* silicon tetrafluoride (space group C2/c), +1% equibiaxial strain in (001): r2SCAN+D3(BJ) (remark: doubtful) hole mass (harmonic mean over directions) 6.935 m_e
* PtV$_2$S$_6$ (space group C2/m): r2SCAN+SOC density of states within about 0.2 eV of the Fermi level 0.171 states/eV per atom
* Sr$_2$Ti$_2$Sb$_2$OF$_2$ (space group I4/mmm): DFT (LDA) (remark: doubtful: it includes the strain energy of another functional's geometry) formation energy -2.44 eV per atom
* B8 barium oxide, under an applied pressure of 4 GPa: DD-PBE0 theoretical smallest direct gap 4.249 eV; vs experiment: BaO (NaCl type, Fm-3m) at ambient pressure: smallest direct gap 3.98 eV (single crystal, 2 K, direct gap at X point)
* chalcopyrite cadmium germanium arsenide (space group I-42d): hybrid DFT (HSE06) theoretical smallest direct gap 0.488 eV; vs experiment: band gap 0.57 eV
* manganese silicon telluride (space group P-31c): DFT (PBEsol) (remark: not the ground state) volume 25.0 Å³ per atom
* ordered LuSe$_{0.8}$S$_{0.2}$ (space group I4/mmm), -2% equibiaxial strain in (001): DFT (r2SCAN) strain normal to the (001) plane 1.801 %
* vanadium monotelluride (space group Cmcm): HSE12s magnetic moment 0.00 μB per atom